Simulation summary

Task: estimate the HSE06 result for tetragonal VTi2B2 (space group P4/mbm, tetragonal).
Answer: calculated E_gap 0.00 eV

Q: What does HSE06 give for Tl2AgIrCl6 (space group P-3m1)?
A: The ρ_calc is 5.165 g cm⁻³, the mean NN distance is 2.571 angstrom, the a is 7.070 angstrom, the lattice constant c is 6.844 angstrom and the avg. NN distance at the Tl site (9 neighbors) is 3.448 angstrom.

Q: What does HSE06 give for rhombohedral BaCsF3 (space group R3c, rhombohedral) (remark: without LO-TO splitting)?
A: The highest optical phonon frequency at Γ is 369 cm⁻¹.

Task: estimate the PBEsol result for tetragonal Zn2BeMnO4 (space group I-42m, tetragonal).
Answer: lowest q = 0 optical phonon frequency ν_opt (minus sign if imaginary) 133.6 cm⁻¹

Task: estimate the SevenNet-l3i5 (machine-learned potential) result for trigonal Cu3O (space group P-31m, trigonal) (at a pressure of 3 GPa) (remark: doubtful: it relaxed to a cell whose proportions differ from the given one's by over 8%).
Answer: volume per atom 10.7 Å3/atom

Task: estimate the PET-MAD-S 1.6 (machine-learned potential) result for AlSb (space group F-43m) (+1% uniaxial strain along [110]) (remark: without LO-TO splitting).
Answer: highest optical phonon frequency at Γ 306 cm⁻¹
Measurements on unstrained AlSb (F-43m) find a highest zone-centre phonon of 319 cm⁻¹ (infrared reststrahlen reflectivity).

Task: estimate the PBEsol result for CsKLi2ZrTe4 (space group P2) (on the lattice of CsKLi2ZrSe4) (remark: doubtful).
Answer: total (electronic + ionic) dielectric constant 8.9

Task: estimate the HSE06 result for monoclinic ordered Ge0.75Sn0.25C (space group Pm, monoclinic) (remark: without LO-TO splitting).
Answer: highest optical phonon frequency at Γ 1137 cm⁻¹

Q: What does vdW-DF-cx give for Ta3Nb5Au2 (space group Amm2) (at 8 GPa)?
A: The mean density of states in a window of roughly ±0.2 eV centred on EF is 0.878 states/eV per atom.

Q: What does PBEsol give for tetragonal Hf4C3N (space group P4/mmm, tetragonal)?
A: The bulk modulus K is 258 GPa.

Q: What does HSE06 give for KAlO2 (space group Pna21) (on the lattice of AgAlO2)?
A: The mean NN distance is 1.899 angstrom and the avg. NN distance at the K site (4 neighbors) is 2.656 angstrom.

Task: estimate the PBEsol result for rhombohedral SrRaBr4 (space group R-3m, rhombohedral).
Answer: elastic stiffness c13 23.82 GPa, elastic stiffness c33 39.12 GPa, elastic stiffness c44 13.90 GPa, Poisson's ratio (Voigt–Reuss–Hill average) 0.350, isotropic aggregate VP 2.911 km s⁻¹ and polycrystalline transverse sound velocity 1.397 km s⁻¹

Task: estimate the r2SCAN result for trigonal ZnSrLiF6 (space group P312, trigonal) (-0.75% equibiaxial strain in (0001)).
Answer: ε⊥ (normal to the (0001) plane) 0.786 %

Q: What does r2SCAN give for cubic Ga2O3 (gallium oxide) (space group Ia-3, cubic)?
A: The lowest q = 0 optical phonon frequency ν_opt (minus sign if imaginary) is 144.7 cm⁻¹.

Task: estimate the HSE06 result for BaHfAs2O8 (space group C2/m).
Answer: calculated E_gap 6.06 eV

Task: estimate the r2SCAN result for orthorhombic Cd3BeS2Te2 (space group Fmm2, orthorhombic).
Answer: hole effective mass (harmonic mean over directions) 0.438 m₀

Q: What does r2SCAN give for V4Cr (space group I4/m)?
A: The lowest q = 0 optical phonon frequency ν_opt (minus sign if imaginary) is 198.8 cm⁻¹.

Task: estimate the r²SCAN+D3(BJ)-ATM result for rhombohedral AlSc2LuO6 (space group R3, rhombohedral).
Answer: total (electronic + ionic) dielectric constant 16.3

Q: What does LDA give for chalcopyrite zinc silicon nitride?
A: The volume per atom is 9.9 Å3/atom.

Q: What does LAK give for Pd3Ag (space group Pm-3m) (-2.25% biaxial strain in the (001) plane)?
A: The mean density of states in a window of roughly ±0.2 eV centred on EF is 0.958 states/eV per atom.

Q: What does rVV10 give for orthorhombic Si2Se (space group Cmcm, orthorhombic) (at a pressure of 2 GPa) (remark: without LO-TO splitting)?
A: The highest optical phonon frequency at Γ is 512 cm⁻¹.

Q: What does MACE-MPA-0 (machine-learned potential) give for Al3Ga2As5 (space group R3m)?
A: The bulk modulus K is 77 GPa.

Q: What does AM05 give for tetragonal In2Rh (space group P4/mmm, tetragonal)?
A: The formation energy is -0.32 eV atom⁻¹.

Task: estimate the AM05 result for tetragonal AlZr2 (space group I4/mcm, tetragonal).
Answer: formation energy -0.32 eV atom⁻¹